| crystal | symmetry | experiment | method | remark | result |
|---|---|---|---|---|---|
| tetragonal KAg2PS4 | I-42m, tetragonal | a = 6.598, c = 8.155 Å (single crystal, 293 K, single-crystal X-ray diffraction) | r²SCAN | - | lattice constant a 6.628 Å; lattice constant c 8.257 Å |
| Tm2S3 | Ia-3 | - | BEEF-vdW | - | formation energy -2.12 eV/atom |
| NaCl-type SrO | - | volume = 17.18 Å³/atom (diffraction) | PET-MAD (a learned potential that was trained on r2SCAN), at its own relaxed structure and not DFT's | - | volume 17.2 Å³/atom |
| brucite (Mg(OH)2) | - | electronic permittivity = 2.5 (brucite, single crystal, along c, square of measured refractive index) | RPBE | it relaxed far from the starting structure | electronic permittivity 2.23 |
| orthorhombic BiSeI | Pnma, orthorhombic | a = 8.707, b = 4.22, c = 10.584 Å (on the paper's own axes) | GGA-PBEsol | - | lattice constant a 8.633 Å; lattice constant b 4.181 Å; lattice constant c 10.643 Å |
| GdN | Fm-3m | GdN (Fm-3m): ordered moment = 7 μB (film, 79.4 nm, for Gd, SQUID saturation magnetisation) | revPBE | - | spin moment of Gd 6.87 μB |
| rhombohedral Sc3CrO6 | R-3, rhombohedral | - | HSE | in its own antiferromagnetic order | magnetic moment 0.00 μB/atom |
| Ta4AlC3 MAX phase | - | bulk modulus = 261 GPa (powder, anvil cell compression) | r2SCANh | - | bulk modulus 255 GPa |